Calculated properties

Measurements on MgSiO3 (ilmenite) find a bulk modulus of 212 GPa (isothermal). At the PBEsol level, LiNbO3-type magnesium metasilicate shows a compression modulus of 233 GPa.
According to r2SCAN, ZnVNb2 (P4/mmm, no. 123) has a frequency of the lowest Γ-point optical mode (negative values denote imaginary frequencies) of 129.2 cm-1.
According to r²SCAN+D3(BJ), Pt2NbSe3Te3 (P3m1, no. 156) has a calculated density of 8.524 g/cm³, an average nearest-neighbor distance ⟨d_NN⟩ of 2.635 angstrom, an a-axis lattice constant of 3.773 angstrom, a c-axis lattice parameter of 17.42 angstrom and an average Nb-site bond length (6 nearest neighbors) of 2.811 angstrom.
In experiments on SrAl2O4 (P21), the volume is 13.71 Å³/atom (diffraction). At the HSE06 level, SrAl2O4 (P21/m) shows a mean atomic volume of 11.1 Å³/atom.
In the lab, unstrained Mg2Si (fluorite, Fm-3m) shows a smallest direct gap of 2.1 eV (Γ15 to Γ1 transition, from optical spectra). According to AM05, Mg2Si (Fm-3m) (-1% biaxial strain in the (111) plane) (remark: doubtful: the gap is so narrow that the bands may be crossed or inverted) has a theoretical E_g (direct) of 1.918 eV.
According to r2SCAN, Sn3Co6MnZr2 (Immm, no. 71) has a frequency of the lowest Γ-point optical mode (negative values denote imaginary frequencies) of 110.6 cm-1.
At the PBEsol level, TiNbGaAl (Pmmm) (-2% biaxial strain in the (100) plane) shows a frequency of the lowest Γ-point optical mode (negative values denote imaginary frequencies) of 163.1 cm-1.
Experiment gives unstrained Mg2GeO4 (spinel, Fd-3m) a density of 4.389 g/cm³ (single crystal, 298 K). At the HSE06 level, gamma-magnesium orthogermanate (uniaxially strained by +1.5% along [001]) shows a calculated density of 4.358 g/cm³, an average nearest-neighbor distance ⟨d_NN⟩ of 1.861 angstrom, a shortest Ge nearest-neighbour distance of 1.781 angstrom, a longest center-to-vertex distance in the Ge coordination polyhedron of 1.781 angstrom and an average lateral strain of -0.418 %.
At the BEEF-vdW level, Ga2MgSe2Te2 (C2, no. 5) shows a mean atomic volume of 30.3 Å³/atom.
According to r2SCAN, InScSb2Te6 (Imm2, no. 44) has a frequency of the lowest Γ-point optical mode (negative values denote imaginary frequencies) of -28.77 cm-1.
According to PBEsol, KCsLi2S2 (P4mm) has a conduction-band effective mass of 0.35 m0.
According to PBEsol, Cs2ScInTe4 (C2) has a compression modulus of 12 GPa.
At the GW (G0W0 from r²SCAN) level, Cu2SrSiSSe3 (P1, no. 1) shows a theoretical energy band gap of 2.02 eV.
In experiments on unstrained In2Te5 (C2/c), the volume is 35.19 Å³/atom (diffraction). According to r2SCAN, diindium pentatelluride (In2Te5) (I4/m, no. 87) (-3% (001) biaxial strain) has a mean atomic volume of 34.3 Å³/atom.
At the optB88-vdW level, half-Heusler SnIrNb shows a mean atomic volume of 20.3 Å³/atom.
Experimentally, AgMg (Pm-3m) has a = 3.32 Å (B2) and a density of 6.042 g/cm³ (single crystal, 298 K). At the r2SCAN level, B2 AgMg (Pm-3m, no. 221) shows an a-axis lattice constant of 3.299 angstrom, a calculated density of 6.112 g/cm³, an average nearest-neighbor distance ⟨d_NN⟩ of 2.857 angstrom and a mean interatomic distance between silver and its 8 nearest neighbouring atoms of 2.857 angstrom.
In the lab, unstrained In2O3 (Ia-3) shows a band gap of 2.6 eV. At the HSE06 level, In2O3 (Pbcn) (+4.5% biaxial strain in the (001) plane, other dimensions held) shows a theoretical E_g (direct) of 1.913 eV.
At the rev-vdW-DF2 level, ordered Zr0.5Hf0.5SeTe (P2/m, no. 10) shows an E_f of -1.10 eV atom⁻¹.
According to SevenNet-l3i5 (machine-learned potential), Cu2BaSiTe3Se (Cm, no. 8) (remark: without LO-TO splitting) has a top zone-centre optical mode of 359 cm-1.
According to r2SCAN, NaK2H2F (Cm, no. 8) (+1.2% (001) biaxial strain) has a longest center-to-vertex distance in the K coordination polyhedron of 2.848 angstrom and a relative change in the (001) interplanar spacing of -0.554 %.
According to AM05, IrNi (Pmmn) has a mean atomic volume of 12.3 Å³/atom.
According to r2SCAN, Ga3V2Ti (Cmmm, no. 65) (uniaxially strained by +1.2% along [010]) has a longest center-to-vertex distance in the Ga coordination polyhedron of 2.807 angstrom and an average lateral strain of -0.451 %.
At the BEEF-vdW level, ordered AuBr1.5Cl0.5 (Pm, no. 6) (at 8 GPa) shows a mean atomic volume of 22.5 Å³/atom.
At the r2SCAN level, TaIrCu2 (I4/mmm) shows a mean density of states in a window of roughly ±0.2 eV centred on E_F of 0.471 states/eV per atom, a mean magnitude of the group velocity on the Fermi surface of 4.922 10⁵ m/s, a polarization-averaged intraband plasma energy of 5.542 eV, an in-plane Drude plasma frequency of 6.327 eV, a Drude plasma energy ħω_p along the c axis of 3.475 eV and a mean ρ_0 × λ over crystal directions of 10.31 10⁻¹⁶ Ω m².